Task: estimate the r2SCAN meta-GGA result for MgNb2N3 (space group #162).
Answer: net magnetic moment 0.00 μB per atom

Q: What does r2SCAN+U with independent particles and r2SCAN+U's gap, where absorption reaches 1 per μm give for La2TiVO6 (space group #14) (remark: by direct transitions alone, 0.16 eV above the indirect gap)?
A: The photon energy at which absorption reaches 1 per μm is 1.19 eV.

Task: estimate the r2SCAN's bands fitted to HSE06's (with spin-orbit coupling) result for Sn3TeSe2 (space group #14) (temperature: 600, bands: hse06, carriers: electrons, doping: 19).
Answer: band gap of the bands used, in HSE06 with spin-orbit coupling 0.88 eV

Task: estimate the r2SCAN meta-GGA result for alpha-sodium metaaluminate (space group #166).
Answer: density 3.64 g/cm³, energy above competing phases 25 meV/atom and cohesive energy 5.38 eV/atom
As measured, NaAlO2 (R-3m) has a density of 3.61 g/cm³ (α-NaFeO2 type, high-pressure form, synthesised at 110 kbar and 900 C).

Q: What does r2SCAN+rVV10 give for HgTaSeS (space group #7)?
A: The net magnetic moment is 0.00 μB per atom.

Task: estimate the a learned potential, at 300 K with vibrations, on a structure that the potential relaxed and DFT didn't result for NaNd4Ga6Al6 (space group #229).
Answer: volume at 300 K with vibrations by a learned potential 20.82 Å³ per atom

Task: estimate the optB86b-vdW result for ordered GeSe0.25S1.75 (space group #15).
Answer: volume 25.1 Å³ per atom

Q: What does r2SCAN+rVV10 give for MgSc4Te4Se (space group #160)?
A: The ratio of the second-greatest to the greatest of the three principal plasma energies is 1, the share of sunlight that a flat surface absorbs is 59 %, the transmittance of daylight through a film 10 nm thick is 64 %, the plasmonic quality −ε1/ε2 at 633 nm is 0.00, the reflectance at 633 nm is 20 % and the contrast of the reflectance between polarisations at 633 nm is 5 points.

Task: estimate the r2SCAN meta-GGA result for Sr2IrTeO6 (space group #12).
Answer: density 7.42 g/cm³, energy above competing phases 201 meV/atom, cohesive energy 4.81 eV/atom and states at Fermi level 0.22 per eV per atom

Q: What does r2SCAN meta-GGA give for Bi3S4Br (space group C2/m)?
A: The volume is 34.6 Å³ per atom.

Task: estimate the HSE06 hybrid DFT result for Cs2KSb (space group F-43m).
Answer: theoretical least direct gap 1.81 eV

Q: What does HSE06 hybrid DFT give for Cu2B2Se3S (space group C2)?
A: The formation energy is -0.29 eV per atom.

Q: What does HSE06 hybrid DFT give for CuAlSi2As4 (space group #82) (temperature: 300, grain: 1000)?
A: The lattice thermal conductivity along c at 300 K by the Boltzmann equation in HSE06 is 27.76 W/(m K).

Task: estimate the r2SCAN meta-GGA result for Pd5Si3 (space group #38).
Answer: density 8.32 g/cm³, energy above competing phases 64 meV/atom, cohesive energy 4.89 eV/atom and states at Fermi level 0.18 per eV per atom

Q: What does r2SCAN meta-GGA give for TlPb6NiSbSi6O21 (space group #148)?
A: The density is 6.58 g/cm³, the energy above competing phases is 37 meV/atom and the cohesive energy is 5.30 eV/atom.

Task: estimate the HSE06 hybrid DFT result for InSiPS (space group #160).
Answer: complexity factor of the electrons in HSE06 7.3, electron mass in HSE06, in the lightest direction 0.27 mₑ, electron mass in HSE06, in the heaviest direction 1.46 mₑ, least vertical distance from the electrons' band to the next, near its edge, in HSE06 0.73 eV, assured complexity factor of the electrons in HSE06 6.4 and assured density-of-states mass of the electrons in HSE06 1.26 mₑ

Task: estimate the AMSET (on r2SCAN's bands) result for magnesium tin nitride (space group #65) (wavelength: 470, thickness: 500, diameter: 20, bias: 1.2, gap: HSE06, bands: semilocal).
Answer: mobility of electrons in the photodiode 1453.4 cm²/(V s) and mobility of holes in the photodiode 81.9 cm²/(V s)

Q: What does r2SCAN meta-GGA give for CaHfTeO6 (space group #149)?
A: The net magnetic moment is 0.00 μB per atom.

Task: estimate the r2SCAN meta-GGA result for W5Al3(111) (space group #123).
Answer: surface energy 2.31 J/m²

Task: estimate the r2SCAN meta-GGA result for TiMn20Si7 (space group #148).
Answer: bulk modulus 198 GPa

Q: What does r2SCAN meta-GGA give for the (10-1) surface of Mg2RhSi2 (space group C2/m)?
A: The surface energy is 1.27 J/m².

Task: estimate the the bands' velocities (r2SCAN, with PBEsol's spin-orbit correction) result for Ta5As4 (space group I4/m).
Answer: plasma energy in r2SCAN, with any correction for spin-orbit coupling 2.32 eV

Task: estimate the r2SCAN meta-GGA result for DyBi2O4I(001) (space group #123) (remark: 4f levels left out).
Answer: ionization potential 6.78 eV

Q: What does r2SCAN meta-GGA give for Ru3OsSi4(02-21) (space group #146) (remark: may be polar)?
A: The surface energy is 2.48 J/m².

Q: What does perturbation theory (r2SCAN) give for MgCdSe4 (space group R-3) (temperature: 600, bands: hse06, carriers: holes, doping: 19)?
A: The electronic permittivity, as AMSET was given it is 7.6.

Q: What does r2SCAN+rVV10 give for Ti3Sn (space group #221)?
A: The volume is 18.2 Å³ per atom.

Task: estimate the r2SCAN meta-GGA result for Co2Pt6BeSi3 (space group #216).
Answer: net magnetic moment 0.00 μB per atom

Q: What does isotropic Eliashberg theory in r2SCAN give for MgAl4 (space group #164) (spin-orbit: if heavy)?
A: The superconducting temperature by isotropic Eliashberg theory is 0.8 K.

Q: What does HSE06 hybrid DFT give for beta-silicon nitride (space group #176)?
A: The volume is 10.4 Å³ per atom.
Experiment gives Si3N4 (P63/m) a volume of 10.39 Å³/atom (200 K, diffraction).

Q: What does Boltzmann equation in r2SCAN give for A-type gadolinium(III) oxide (remark: without scattering by spins)?
A: The ratio of the best direction's lattice thermal conductivity to the worst's at 300 K by the Boltzmann equation in r2SCAN is 1.05, the lattice thermal conductivity in its worst direction at 300 K by the Boltzmann equation in r2SCAN is 4.82 W/(m K) and the mean lattice thermal conductivity in r2SCAN at 300 K is 5 W/(m K).
As measured, Gd2O3 (Ia-3) has a thermal conductivity of 0.1 W/(cm K).

Q: What does Boltzmann equation in r2SCAN+rVV10 give for GaIrSe3 (space group #164) (remark: without scattering by electrons)?
A: The ratio of the best direction's lattice thermal conductivity to the worst's at 300 K by the Boltzmann equation in r2SCAN is 25.66, the lattice thermal conductivity in its worst direction at 300 K by the Boltzmann equation in r2SCAN is 1.05 W/(m K) and the mean lattice thermal conductivity in r2SCAN with dispersion forces at 300 K is 18.3 W/(m K).

Task: estimate the HSE06 hybrid DFT result for TlVTeO6 (space group #9) (temperature: 300).
Answer: lattice thermal conductivity along c at 300 K by the Boltzmann equation in HSE06 1.83 W/(m K)